Compound	Space group	System	Theory	Theoretical band gap Eg [eV]	measured
Ta2O5	Pbam, No. 55	-2% equibiaxial strain in (001)	LAK	3.7	unstrained Ta2O5 (Amm2): band gap = 4.0 eV (powder, diffuse reflectance)
La4P2O3	P-6m2, No. 187	-	PBE	0.0	-
In2Cs2Br3Cl3	Fmm2, No. 42	-	PBEsol	0.8	-
ordered Cd0.5Zn0.5S	P3m1, No. 156	+1% equibiaxial strain in (0001)	WC	1.2	-
Sn3SSe5	P3m1, No. 156	-	HSE06	1.2	Sn3SSe5 (alloy, P-3m1): optical gap = 1.41 eV (300 K, piezoreflectance)
ordered In0.75Ga0.25P	Amm2, No. 38	external pressure of 6 GPa	PBE0	2.4	In0.75Ga0.25P (P63mc): band gap = 1.6 eV (nanostructure, 10 K, photoluminescence assigned to band-to-band emission)
Zn5Ag5Sr2	P6mm, No. 183	+0.5% equibiaxial strain in (0001)	PBE	0.0	-
TiPtAl2	Fm-3m	+1% uniaxial strain along [110]	PBE	0.0	-
CrRe2	P-3m1, No. 164	+2.4% equibiaxial strain in (10-10)	LDA	0.0	-
AlP	F-43m	on the lattice of AlAs	HSE06@PBE	2.5	unstrained AlP (cubic, F-43m): band gap = 2.42 eV
Zn2CdTe3	P3m1, No. 156	external pressure of 2 GPa	r²SCAN+D3(BJ)	1.4	-
WMoSeSTe2	P3m1	-	HSE06	1.0	-
WTaTi2N4	P3m1, No. 156	-3% equibiaxial strain in (0001)	PBEsol	0.0	-
MgSiAs2	P3m1, No. 156	-	PBEsol	0.0	MgSiAs2 (I-42d): optical gap = 1.83 eV (at an unstated temperature)
FeMnPb2O6	P4/mmm, No. 123	-	PBE	0.0	-
AuCaAs	P63/mmc, No. 194	+1% equibiaxial strain in (10-10)	PBEsol	0.0	-